## Al$_3$Co$_2$Fe$_7$ (space group #8)
r2SCAN meta-GGA results
computed band gap: 0.00 eV

## Sn5Ge2Si3 (space group R3m)
r2SCAN meta-GGA results
computed band gap: 0.00 eV

## Bi$_2$ZrHf$_3$As$_2$ (space group #156)
HSEsol results
computed band gap: 0.00 eV

## CsSnI2Br perovskite (space group P4/mmm)
r2SCAN+rVV10 results
computed band gap: 0.44 eV
experiment: CsSnI2Br (phase not stated): optical gap = 1.37 eV (Tauc plot)

## C$_{10}$H$_6$F$_6$N$_2$O$_2$ (space group #2)
HSE06+D3(BJ) results
computed band gap: 4.30 eV

## Zn3CdHgSeTe4 (space group Pm), -1.5% uniaxial strain along [010]
HSEsol results
computed band gap: 0.64 eV

## Pd$_3$V (space group #221), +4.5% uniaxial strain along [001], other dimensions held
r2SCAN meta-GGA results
computed band gap: 0.00 eV

## AlGa$_2$InAs$_4$ (space group #82)
HSE06 hybrid DFT results
computed band gap: 1.41 eV

## VCoO$_4$ (space group #13)
HSE06 hybrid DFT results
computed band gap: 1.57 eV

## Sc$_6$SeTe$_8$ (space group #156)
HSE06 hybrid DFT results
computed band gap: 1.10 eV

## Ge$_2$S$_3$H$_2$ (space group #148), +0.75% biaxial strain in the (0001) plane
evGW@r2SCAN results
computed band gap: 5.21 eV

## NbNaCs$_2$OCl$_5$ (space group #107)
r2SCAN meta-GGA results
computed band gap: 0.00 eV

## BiAsSe$_3$ (space group #11)
SCAN+rVV10 results
computed band gap: 0.69 eV

## Ge2SiC (space group R-3m), at 1.5 GPa
rev-vdW-DF2 results
computed band gap: 0.00 eV

## W2Pt3 (space group P3m1), at 12 GPa
r2SCAN meta-GGA results
computed band gap: 0.00 eV

## In$_2$TeSe, sheet
HSEsol results
computed band gap: 1.89 eV

## Ga$_5$CoU (space group #123), +1.5% biaxial strain in the (001) plane
WC results
computed band gap: 0.00 eV
experiment: unstrained Ga5CoU (P4/mmm): band gap = 0 eV (a metal, no gap)

## GeSiO$_4$ (space group #43), +3% uniaxial strain along [001], other dimensions held
r2SCAN0 results
computed band gap: 7.33 eV

## NaHO (space group #129)
LC-ωPBE results
computed band gap: 10.82 eV

## Zn3NbAu4 (space group P4/mmm)
HSE06 hybrid DFT results
computed band gap: 0.00 eV

## Co$_3$RhSc$_4$ (space group #123)
HSE06 hybrid DFT results
computed band gap: 0.00 eV

## MgAl2S4 (space group R-3m)
HSE06+D3 results
computed band gap: 3.05 eV
experiment: MgAl2S4 (Pnma): optical gap = 4.33 eV (at 13 K, by optical absorption, on a single crystal)

## CdZnTe2 (space group P-4m2), +3% uniaxial strain along [110]
AM05 results
computed band gap: 0.81 eV

## high-pressure clinoenstatite (magnesium metasilicate) (space group #15), +2% biaxial strain in the (100) plane
HSE06 hybrid DFT results
computed band gap: 6.44 eV
experiment: unstrained MgSiO3 (enstatite, Pbca): band gap = 8.8 eV (300 K, normal-incidence specular reflectance)